Cr<sub>2</sub>F<sub>3</sub>Cl<sub>3</sub>, two-dimensional structure, +1.6% in-plane uniaxial strain perpendicular to the shortest lattice vector by DFT (PBE) => net spin moment 0.75 μ_B/atom
orthorhombic In<sub>4</sub>SbBi<sub>3</sub> (space group Amm2), -1.6% axial strain in the [010] direction by SevenNet-l3i5 (machine-learned potential) => energy difference ΔE with respect to the unstrained lattice 0.350 meV atom⁻¹, uniaxial stress σ (positive in tension) -0.226 GPa
ZrTiO4 (space group C2/m), -1.5% biaxial strain in the (001) plane, other dimensions held by DFT (PBE) (remark: doubtful) => hole conductivity effective mass (directional harmonic mean) 2.093 m_e, energy difference ΔE with respect to the unstrained lattice 7.905 meV atom⁻¹
Hf5N5O2 (space group C2/m) by DFT (PBE) => a 10.41 angstrom, lattice parameter b 3.069 angstrom, length of lattice vector c 9.116 angstrom, crystal density 11.77 g/cm3, average nearest-neighbor distance 2.173 angstrom, lattice angle β of the conventional cell 105.5 degrees
monoclinic ordered In<sub>0.5</sub>Al<sub>1.5</sub>O<sub>3</sub> (space group Cm), (100) in-plane biaxial strain of -1.5% by WC => calculated E<sub>gap</sub> 3.21 eV
cubic CdV<sub>2</sub>Se<sub>4</sub> (space group Fd-3m) by HSEsol => maximum site-projected spin moment 1.984 μB
PtCd2 (space group Fm-3m) by DFT (PBE) => elastic constant C<sub>44</sub> 15.47 GPa
cubic Mn<sub>21</sub>C<sub>6</sub>As<sub>2</sub> (space group Fm-3m) by DFT (PBE) => maximum site-projected spin moment 1.390 μB
monoclinic Cd<sub>2</sub>Zn<sub>4</sub>S<sub>3</sub>Te<sub>3</sub> (space group Cm), (001) in-plane biaxial strain of +2% by DFT (PBE) => volume per atom 27.0 Å^3/atom
NaCl-type ScSb by DFT (PBEsol) => volume per atom 24.5 Å^3/atom; vs experimental value: volume = 25.14 Å³/atom (diffraction)
YSc3Sb4 (space group R-3m) by PET-OMAD-S (machine-learned potential) => volume per atom 25.5 Å^3/atom
tetragonal PbTiO<sub>3</sub> (space group P4mm), +1.6% (001) biaxial strain, out-of-plane dimension fixed by DFT (PBE) (remark: doubtful: it relaxed to a cell whose proportions differ from the given one's by over 8%) => calculated E<sub>gap</sub> 2.01 eV